Calculated properties

| compound | symmetry | case | theory | remark | V/N [Å3/atom] | observed |
|---|---|---|---|---|---|---|
| trigonal Pb3SeTe2 | P-3m1 | - | rev-vdW-DF2 | - | 32.7 | - |
| tetragonal Au2ZnSnS4 | P-42c | - | DFT-PBEsol | - | 22.1 | - |
| GeH3BCl5PPb | P21/m | at 1 GPa | r2SCAN+rVV10 | - | 23.7 | - |
| triclinic C6H8Cl6Cu2N4 | P-1 | (001)-plane biaxial strain: -2.4% | r2SCAN+D3(BJ) | not the ground state | 12.4 | unstrained C6H8Cl6Cu2N4 (P-1): volume 13.16 Å³/atom (293 K, diffraction) |
| orthorhombic TiSiGe | Fdd2 | uniaxial [100] strain of +1% | MACE-MPA-0 (machine-learned potential) | - | 15.1 | - |
| monoclinic PdSiSe3 | C2/m | uniaxial [100] strain of -1% | rev-vdW-DF2 | - | 23.8 | - |
| rhombohedral Ti2Se3 | R-3m | uniaxial [11-20] strain of +1% | BEEF-vdW | - | 22.0 | - |
| rhombohedral NaSbSe2 | R-3m | - | PET-OMat-S (machine-learned potential) | - | 26.5 | - |
| tetragonal Bi2O2Te | I4/mmm | uniaxial [110] strain of +1% | DFT-PBEsol | - | 20.0 | - |
| hexagonal AgCu7 | P-6m2 | at a pressure of 6 GPa | PET-OMat-S (machine-learned potential) | - | 13.2 | - |
| tetragonal BaRu2SiP | I4mm | uniaxial [001] strain of -1% | r2SCAN+SOC | - | 20.0 | - |
| trigonal HgAsSb | P3m1 | (0001)-plane biaxial strain: +1% | DFT-PBEsol | - | 25.1 | - |
| rhombohedral VZrCN | R3m | uniaxial [0001] strain of +0.5% | DFT-r2SCAN | - | 10.7 | - |
| rhombohedral ScCuAl4Ge2 | R-3m | - | DFT-PBEsol | - | 17.6 | - |
| orthorhombic V3NbW2Ag2 | Pmm2 | at a pressure of 3 GPa | HSE12 | - | 15.3 | - |
| orthorhombic CFN | Pmmn | - | r2SCAN+D3(BJ) | - | 17.0 | - |